formula & space group & case & method & remark & result & observed \\
\hline
rhombohedral SnIn$_3$Sc$_3$Se$_8$ & R$\bar{3}$m & - & MACE-MPA-0 (machine-learned potential) & - & elastic constant C$_{44}$ 15.51 GPa; Voigt-Reuss-Hill Poisson ratio ν$_{VRH}$ 0.251; polycrystalline longitudinal sound velocity 3.402 km/s; polycrystalline shear wave velocity 1.960 km/s; Debye temperature from elastic wave velocities 214.0 K & - \\
Rh2Pd2SbAs & P4mm & - & PBEsol+SOC & - & near-Fermi-level density of states (DOS, window half-width ≈ 0.2 eV) 0.160 states/eV per atom & - \\
tetragonal Ir$_3$CoLa$_2$B$_4$C$_2$ & P4$_2$/nnm & - & DFT (PBEsol) & - & near-Fermi-level density of states (DOS, window half-width ≈ 0.4 eV) 0.544 states/eV per atom; energy per atom referenced to the C222 atomic arrangement 1.395 meV per atom & - \\
trigonal BAl$_3$P$_3$As & P3m1 & - & PBEsol+D3(BJ) & - & elastic constant C$_{13}$ 52.34 GPa; elastic constant C$_{33}$ 231.2 GPa; elastic constant C$_{44}$ 35.17 GPa; Voigt-Reuss-Hill Poisson ratio ν$_{VRH}$ 0.292; theoretical Vickers hardness (H$_v$, empirical model) 6.936 GPa; polycrystalline longitudinal sound velocity 7.304 km/s & - \\
cubic BiScPb$_2$O$_6$ & Fm$\bar{3}$m & - & vdW-DF-cx & doubtful & harmonic average of the effective mass of holes over crystal directions 1.620 m_e & - \\
trigonal MgPbS$_2$ & P3m1 & fixed PbCdS$_2$ cell & HSE06@PBE & - & theoretical minimum vertical band gap 2.587 eV & - \\
triclinic V$_2$CuO$_6$ & P$\bar{1}$ & uniaxial strain ∥ [001]: +2% & HISS & - & theoretical band gap 4.43 eV & - \\
Pb3CdSSe3 & P4mm & +1% biaxial strain in the (001) plane, other dimensions held & PET-OMat-S (machine-learned potential) & - & E(ε) − E(0) 2.144 meV per atom; average in-plane stress (σ$_{xx}$ + σ$_{yy}$)/2 (tensile > 0) 1.197 GPa & - \\
trigonal LuYN$_2$ & P$\bar{3}$m1 & -1.2% isotropic strain within the (0001) plane & MS0 & - & volume 13.7 Å^3/atom & - \\
trigonal ordered Mg$_{0.5}$Cd$_{0.5}$S & P3m1 & - & DFT-LDA & - & harmonic average of the effective mass of holes over crystal directions 0.489 m_e & - \\
β-SnS & Cmcm & +2% biaxial strain in the (010) plane & HSE06 hybrid DFT & - & theoretical band gap 1.17 eV & unstrained SnS (orthorhombic, Pnma): band gap 1.08 eV \\
triclinic Al$_3$ZnAsTe$_4$ & P1 & - & PET-OMAD-S (machine-learned potential) & - & G$_{Hill}$ 23.43 GPa; Hill Young's modulus E$_H$ 58.13 GPa; Voigt-Reuss-Hill Poisson ratio ν$_{VRH}$ 0.241; polycrystalline longitudinal sound velocity 3.785 km/s; polycrystalline shear wave velocity 2.212 km/s; Debye temperature from elastic wave velocities 240.0 K & - \\
rhombohedral SnCdPb$_2$S$_4$ & R3m & - & PET-MAD-S 1.6 (machine-learned potential) & - & volume 24.5 Å^3/atom & - \\
orthorhombic MnZn$_3$O$_4$ & Pmmm & - & HSE06 hybrid DFT & - & volume 10.1 Å^3/atom & - \\
monoclinic Zn$_4$Ag$_4$ScYSr$_2$ & C2/m & [001]–[010] shear strain: +1.12% & r2SCAN meta-GGA & - & theoretical band gap 0.00 eV & - \\
orthorhombic Cl & Cmce & external pressure of 6 GPa & r2SCAN+D3(BJ) & without LO-TO splitting & highest Γ-point phonon frequency 493 1/cm & Cl (Cmce) at ambient pressure: highest zone-centre phonon 540 cm⁻¹ (15 K, Raman spectroscopy) \\